Simulation summary

InGaO3 (R32); PBEsol; cell length a 5.272 Å; cell length c 13.89 Å; ρ_calc 6.931 g/cm^3; average nearest-neighbour interatomic distance 2.028 Å
orthorhombic Al2SnO5 (Cmcm), +1.6% isotropic strain within the (001) plane; PBEsol; cell length a 3.711 Å; unit-cell edge length b 9.777 Å; cell length c 9.916 Å; ρ_calc 4.664 g/cm^3; average nearest-neighbour interatomic distance 1.908 Å; minimum first-shell coordination distance d_min of Sn 1.981 Å
CsTlTiF6 (P3m1), -1% uniaxial strain along [11-20]; PBEsol; cell length a 6.022 Å; cell length c 5.143 Å; ρ_calc 5.169 g/cm^3; average nearest-neighbour interatomic distance 2.110 Å; minimum first-shell coordination distance d_min of Tl 2.813 Å; maximum first-shell Tl–neighbour separation r_max 3.048 Å
CuBiO2 (Immm), -1.5% biaxial strain in the (010) plane; r²SCAN; cell length a 3.932 Å; unit-cell edge length b 5.966 Å; cell length c 11.03 Å; ρ_calc 7.822 g/cm^3; average nearest-neighbour interatomic distance 1.905 Å; minimum first-shell coordination distance d_min of O 1.810 Å
hexagonal Gd2IrGa3 (P63/mmc); PBE+U; cell length a 5.571 Å; cell length c 8.653 Å
CdSn3S2Se2 (R-3m), +0.5% biaxial strain in the (0001) plane; LDA; cell length a 4.067 Å; cell length c 39.07 Å; ρ_calc 6.147 g/cm^3; average nearest-neighbour interatomic distance 2.835 Å; minimum first-shell coordination distance d_min of Sn 2.851 Å; maximum first-shell Sn–neighbour separation r_max 2.929 Å
LiCaSb (P4/nmm), +3% biaxial strain in the (001) plane; PBEsol; cell length a 4.614 Å; cell length c 7.057 Å; ρ_calc 3.730 g/cm^3; average nearest-neighbour interatomic distance 2.934 Å; minimum first-shell coordination distance d_min of Li 2.832 Å; out-of-plane strain normal to (001) -3.159 %
cubic Lu4Co7Sn6 (Im-3m); PBE; cell length a 8.452 Å
orthorhombic LaAlO3 (Imma), under an applied pressure of 8 GPa; PBEsol; cell length a 5.273 Å; unit-cell edge length b 7.447 Å; cell length c 5.293 Å; ρ_calc 6.835 g/cm^3; average nearest-neighbour interatomic distance 1.989 Å; minimum first-shell coordination distance d_min of Al 1.872 Å [expt.: LaAlO3 (perovskite, R-3c) at ambient pressure: density = 6.532 g/cm³ (from unit-cell volume)]
trigonal Mo3Nb3Al2C4 (P-3m1); PBE; cell length a 3.081 Å; cell length c 18.91 Å; ρ_calc 7.140 g/cm^3; average nearest-neighbour interatomic distance 2.262 Å; minimum first-shell coordination distance d_min of Al 2.801 Å; maximum first-shell Al–neighbour separation r_max 3.081 Å
monoclinic Al7N2P3As2 (Cm), under an applied pressure of 3 GPa; PBEsol; cell length a 12.05 Å; unit-cell edge length b 3.657 Å; cell length c 10.79 Å; ρ_calc 3.216 g/cm^3; average nearest-neighbour interatomic distance 2.155 Å; minimum first-shell coordination distance d_min of Al 1.898 Å
rhombohedral InAlB2N4 (R3m); PBE; cell length a 2.973 Å; cell length c 29.66 Å; ρ_calc 4.814 g/cm^3; average nearest-neighbour interatomic distance 1.690 Å
cubic Cd2Ni2OF6 (Fd-3m); PBE+U; cell length a 10.38 Å
hexagonal VAl (P-6m2); PBEsol; cell length a 2.732 Å; cell length c 4.375 Å; ρ_calc 4.577 g/cm^3; average nearest-neighbour interatomic distance 2.697 Å; minimum first-shell coordination distance d_min of Al 2.697 Å; maximum first-shell Al–neighbour separation r_max 2.732 Å
Pb2HfSnO6 (P4/mmm); PBEsol; cell length a 4.103 Å; cell length c 8.133 Å; ρ_calc 9.793 g/cm^3; average nearest-neighbour interatomic distance 2.207 Å; minimum first-shell coordination distance d_min of Hf 2.045 Å; maximum first-shell Hf–neighbour separation r_max 2.052 Å
Ba3ZrTi2O9 (Pmm2); r²SCAN; cell length a 4.077 Å; unit-cell edge length b 12.10 Å; cell length c 4.160 Å; ρ_calc 6.011 g/cm^3; average nearest-neighbour interatomic distance 2.124 Å; minimum first-shell coordination distance d_min of Zr 2.039 Å
wurtzite AlN (P63mc), +1.6% uniaxial strain along [11-20]; PBEsol; cell length a 3.115 Å; cell length c 4.966 Å; ρ_calc 3.229 g/cm^3; average nearest-neighbour interatomic distance 1.894 Å; minimum first-shell coordination distance d_min of N 1.894 Å; maximum first-shell N–neighbour separation r_max 1.905 Å [expt.: unstrained AlN (hexagonal, P63mc): density = 3.25 g/cm³ (293 K); unstrained AlN (wurtzite, P63mc): a = 3.112 Å (300 K)]
Ruddlesden-Popper Ba2ZrS4, +0.5% isotropic strain within the (001) plane; PBEsol; cell length a 4.959 Å; cell length c 15.61 Å; ρ_calc 4.274 g/cm^3; average nearest-neighbour interatomic distance 2.665 Å; minimum first-shell coordination distance d_min of Zr 2.479 Å; maximum first-shell Zr–neighbour separation r_max 2.555 Å [expt.: unstrained Ba2ZrS4 (I4/mmm): a = 4.854, c = 15.911 Å (single crystal, 100 K, single-crystal X-ray diffraction)]
monoclinic TaNbC (P2/m), -1% isotropic strain within the (001) plane; PBEsol; cell length a 4.883 Å; unit-cell edge length b 3.071 Å; cell length c 5.412 Å; ρ_calc 11.70 g/cm^3; average nearest-neighbour interatomic distance 2.168 Å; minimum first-shell coordination distance d_min of C 2.167 Å
trigonal GaAlAs2 (P3m1); PBEsol; cell length a 4.011 Å; cell length c 19.80 Å; ρ_calc 4.452 g/cm^3; average nearest-neighbour interatomic distance 2.460 Å; minimum first-shell coordination distance d_min of As 2.455 Å; maximum first-shell As–neighbour separation r_max 2.473 Å
HfZrSiGeTe8, sheet, -1% uniaxial strain along the shortest lattice vector; PBE; cell length a 3.966 Å; unit-cell edge length b 11.04 Å; average nearest-neighbour interatomic distance 2.731 Å; vertical height h between the lowest and highest atoms 7.442 Å; minimum first-shell coordination distance d_min of Te 2.643 Å; maximum first-shell Te–neighbour separation r_max 2.993 Å
monoclinic Hf3ZrS8 (C2/m), uniaxially strained by +2% along [001]; PBE+D3(BJ); cell length a 23.81 Å; unit-cell edge length b 3.597 Å; cell length c 6.371 Å; ρ_calc 5.589 g/cm^3; average nearest-neighbour interatomic distance 2.541 Å; minimum first-shell coordination distance d_min of Hf 2.537 Å
Ga3Al2N5 (I-4m2), +1% uniaxial strain along [001]; PBE; cell length a 3.167 Å; cell length c 22.62 Å; ρ_calc 4.876 g/cm^3; average nearest-neighbour interatomic distance 1.939 Å; minimum first-shell coordination distance d_min of N 1.912 Å; maximum first-shell N–neighbour separation r_max 1.971 Å
hexagonal TaNbC2 (P-6), under an applied pressure of 7.5 GPa; PBE; cell length a 5.242 Å; cell length c 6.003 Å; ρ_calc 10.39 g/cm^3; average nearest-neighbour interatomic distance 2.153 Å; minimum first-shell coordination distance d_min of C 2.136 Å; maximum first-shell C–neighbour separation r_max 2.197 Å